## Ga$_{3}$InAs$_{2}$P$_{2}$ (Pm, No. 6), neutral Ga on the In site (Ga$_{\mathrm{In}}$) (next to 4 As), relative to the pure elements, supercell of 32 atoms
PBEsol results
formation energy: -0.4 eV

## Sn2GeSi7 (Cm), neutral Si vacancy (site 1 of 7), 30-atom cell
r2SCAN results
largest shift of a host atom: 2.178 Å

## GeSSe (P-3m1), In substituting for Ge (next to 6 Se), 7.14% In
PBE+D3(BJ) results
density of states within about 0.4 eV of the Fermi level: 0.238 states/eV per atom

## zincblende SiGe, (110)-oriented surface, 3.9-Å-thick slab passivated with hydrogen
PBE results
electron affinity: 2.8 eV

## TiWO$_{4}$ (Cmmm, No. 65)
r2SCAN results
volume: 11 Å³ per atom

## TiAl3-type Ga$_{3}$Ta
PET-MAD-S 1.6 (machine-learned potential) results
volume: 15 Å³ per atom
expt.: volume 16.05 Å³/atom (diffraction)

## MoWO$_{6}$ (Pmn2$_{1}$, No. 31), nanosheet, 2-layer slab
HSE06@PBE results
ionization potential: 9.9 eV

## Zn$_{3}$MgS$_{3}$Se (Cm, No. 8), (010)-oriented surface, 3.9 Å slab
PBEsol results
ionization potential: 6.3 eV